Computed values

tetragonal Nb3Ge2 in P4/mbm, tetragonal by optB88-vdW => electronic DOS in a window of about ±0.2 eV centered on the Fermi energy 0.626 states/eV per atom
rhombohedral AlCrIn2O6 in R3, rhombohedral by r2SCAN+SOC => net spin moment 0.30 μB per atom
tetragonal ZnRhIrTa in I-4m2, tetragonal by HSE => electronic DOS in a window of about ±0.4 eV centered on the Fermi energy 0.226 states/eV per atom
monoclinic SbSeCl in P2_1/m, monoclinic, 2D form, 3-layer slab by PBEsol+D3(BJ) => ionization potential (IP) 5.96 eV
(1 0 1) tetragonal Cu2Nb surface in I4/mmm, tetragonal, film 10.5 angstroms in thickness by GGA-PBEsol => theoretical band-gap energy 0.00 eV
orthorhombic Al3Zr2Sc in Imma, orthorhombic by PET-OMAD-S (machine-learned potential) => bulk elastic modulus 92 GPa
BaZnIn4 in P21/m, Eu substituting for Ba, 1 in 4 by GGA-PBEsol => electronic DOS in a window of about ±0.4 eV centered on the Fermi energy 0.549 states/eV per atom, near-EF spin polarization 28.04 %, cell spin magnetic moment 6.931 μ_B, largest atomic spin magnetic moment 6.858 μ_B
triclinic Li2Rb2SiO4 in P-1, triclinic by r²SCAN => a 5.459 Å, lattice parameter b 5.637 Å, lattice parameter c 8.664 Å, theoretical density 3.601 g cm⁻³, mean nearest-neighbour (NN) spacing 1.964 Å, average distance between Rb and its 5 nearest neighbours 2.941 Å [experiment: a = 5.47 Å (powder, Guinier-Simon X-ray diffraction, on the paper's own axes)]